First-principles data

DFT (PBE) run on CoPtNi2 [R3m] finished: Drude plasma energy ħω_p along the c axis = 5.042 eV, ρ × λ (directional average) = 5.903 10⁻¹⁶ Ω m², ρλ figure of merit for basal-plane transport = 4.995 10⁻¹⁶ Ω m², c-axis resistivity–mean free path product = 9.271 10⁻¹⁶ Ω m²
DFT (PBE) run on Fe3Co5 [Pmm2], +0.75% uniaxial strain along [001] finished: maximum distance from Fe to its first-shell neighbors = 2.477 angstrom, mean lateral strain ε_lat = -0.195 %
DFT-LDA run on CdZnO2 (cadmium zinc oxide) [#156] finished: relative energy vs. the Pmc21 polymorph = 43.29 meV atom⁻¹
DFT (PBE) run on ScNbO4 [P-4m2], at 12 GPa (remark: doubtful) finished: electron effective mass = 0.58 mₑ
WC run on intermetallic Co3Ni4Ag [#10] finished: computed band gap E_g = 0.0 eV
DFT (PBE) run on rutile nickel fluoride (remark: doubtful) finished: hole effective mass (harmonic mean over directions) = 6.446 mₑ
DFT (PBEsol) run on wurtzite magnesium oxide [#186], at 4.5 GPa finished: V/N = 11 A^3/atom [observed: MgO (Fm-3m) at ambient pressure: volume 9.35 Å³/atom (300 K, diffraction)]
PBE+U run on Rb2TlCrF6 [Fm-3m] finished: largest on-site spin moment = 2.920 μB
DFT (PBE) run on CrCdTe2 [R3m] finished: net spin moment = 1.0 μB/atom
DFT (PBE) run on HgZnSTe [R3m], +1.5% uniaxial strain along [11-20] finished: E_strained − E_unstrained = 0.505 meV atom⁻¹, tension-positive uniaxial stress = 0.480 GPa
rigid-ion Morse (force field) run on Mg2ZnO3 (magnesium zinc oxide) [#164], +3% uniaxial strain along [0001], other dimensions held finished: E_strained − E_unstrained = 8.239 meV atom⁻¹, tension-positive uniaxial stress = 9.275 GPa
WC run on CrFeO3 (chromium iron oxide) [#148] finished: largest on-site spin moment = 3.702 μB
DFT (PBEsol) run on Cu2InAlO4 (copper indium aluminum oxide) [#164], +1.6% biaxial strain in the (0001) plane, other dimensions held finished: mean nearest-neighbour (NN) spacing = 1.905 angstrom, shortest Al–neighbor distance in the first coordination shell = 2.012 angstrom, maximum distance from Al to its first-shell neighbors = 2.012 angstrom
PET-OMAD-S (machine-learned potential) run on Pb4SSeTe2 [#25], -1.6% biaxial strain in the (010) plane finished: E_strained − E_unstrained = 6.866 meV atom⁻¹, average in-plane normal stress (+ tensile, − compressive) = -2.366 GPa
DFT (PBE) run on CsAgO (cesium silver oxide) [#139], -2% biaxial strain in the (001) plane finished: unit cell dimension a = 10.21 angstrom, lattice parameter c = 6.389 angstrom, crystal density = 5.122 g/cm³, mean nearest-neighbour (NN) spacing = 2.365 angstrom, shortest O–neighbor distance in the first coordination shell = 2.064 angstrom, maximum distance from O to its first-shell neighbors = 2.064 angstrom [observed: unstrained CsAgO (I4/mmm): a = 10.243, c = 6.168 Å; unstrained CsAgO (KAgO type, I-4): density 5.26 g/cm³ (X-ray density)]
DFT (PBEsol) run on TaNbO4 [Cmmm] finished: unit cell dimension a = 6.972 angstrom, b-axis length = 6.979 angstrom, lattice parameter c = 2.880 angstrom, crystal density = 8.008 g/cm³, mean nearest-neighbour (NN) spacing = 2.013 angstrom, shortest Nb–neighbor distance in the first coordination shell = 2.027 angstrom